First-principles data

Experimentally, ZnF2 (P42/mnm) has a shear modulus of 39.4 GPa. We ran r2SCAN meta-GGA on α-PbO2-type ZnF₂ and found that its shear modulus is 36 GPa and its Young modulus is 96 GPa.
We ran r2SCAN+rVV10 on Ta2Mo2O11 [R-3m] and found that its shear modulus is 29 GPa and its Young modulus is 73 GPa.
In experiments on MgZn2 (P63/mmc), the shear modulus is 32.6 GPa (single crystal, Hill average of measured single-crystal elastic constants). In experiments on MgZn2 (hexagonal Laves, P63/mmc), the Young's modulus is 68.65 GPa (polycrystal). We ran r2SCAN meta-GGA on MgZn2 [I41/amd] and found that its shear modulus is 25 GPa and its Young modulus is 67 GPa.
When TiP₂ [No. 62] is calculated with r2SCAN meta-GGA, the shear modulus is 96 GPa and the Young modulus is 234 GPa.
We ran r2SCAN meta-GGA on Sc₇NCl₁₂ [No. 148] and found that its shear modulus is 26 GPa and its Young modulus is 61 GPa.
When NiAs-type PtBi [P63/mmc] is calculated with r2SCAN meta-GGA, the shear modulus is 32 GPa and the Young modulus is 89 GPa.
We ran r2SCAN meta-GGA on BaSiO₃ [No. 14] and found that its shear modulus is 35 GPa and its Young modulus is 90 GPa.
We ran r2SCAN meta-GGA on Nb₄SiTe₄ [No. 55] and found that its shear modulus is 13 GPa and its Young modulus is 31 GPa.
We ran r2SCAN meta-GGA on ordered CaSn₀.₅Ge₀.₅N₂ [No. 121] and found that its shear modulus is 22 GPa and its Young modulus is 62 GPa.
When LuMn₆Sn₆ [No. 191] is calculated with r2SCAN meta-GGA, the shear modulus is 50 GPa and the Young modulus is 119 GPa.
We ran r2SCAN+rVV10 on K₂PbO₃ [No. 36] and found that its shear modulus is 20 GPa and its Young modulus is 52 GPa.
We ran r2SCAN meta-GGA on AcIr₃Zn₂ [No. 191] and found that its shear modulus is 72 GPa and its Young modulus is 189 GPa.
When Ta₅Ga₂C₃ [No. 166] is calculated with r2SCAN meta-GGA, the shear modulus is 142.3 GPa and the Young modulus is 354 GPa.
We ran r2SCAN+rVV10 on InSb2Se4 [R-3m] and found that its shear modulus is 10 GPa and its Young modulus is 28 GPa.
When Ag₂GeS₃ [No. 14] is calculated with r2SCAN meta-GGA, the shear modulus is 13 GPa and the Young modulus is 35 GPa.
We ran r2SCAN meta-GGA on Ti2BN [Cmcm] and found that its shear modulus is 164 GPa and its Young modulus is 401 GPa.
When ZnCr₅Se₈ [No. 12] is calculated with r2SCAN meta-GGA, the shear modulus is 32 GPa and the Young modulus is 84 GPa.
We ran r2SCAN meta-GGA on MgMnTiO₄ [No. 74] and found that its shear modulus is 62 GPa and its Young modulus is 165 GPa.
We ran r2SCAN meta-GGA on NbV₂O₇ [No. 205] and found that its shear modulus is 36 GPa and its Young modulus is 95 GPa.
We ran r2SCAN meta-GGA on double perovskite LiLa₂TaO₆ and found that its shear modulus is 57 GPa and its Young modulus is 145 GPa.
When Tl₂CeCu₂Se₄ [No. 12] is calculated with r2SCAN meta-GGA, the shear modulus is 15 GPa and the Young modulus is 39 GPa.
We ran r2SCAN meta-GGA on orthorhombic SrSnO₃ [No. 62] and found that its shear modulus is 86 GPa and its Young modulus is 218 GPa.
We ran r2SCAN meta-GGA on YCu₃O₄ [No. 223] and found that its shear modulus is 53 GPa and its Young modulus is 145 GPa.
When SrSn₃Te₄ [No. 6] is calculated with r2SCAN+rVV10, the shear modulus is 15 GPa and the Young modulus is 37 GPa.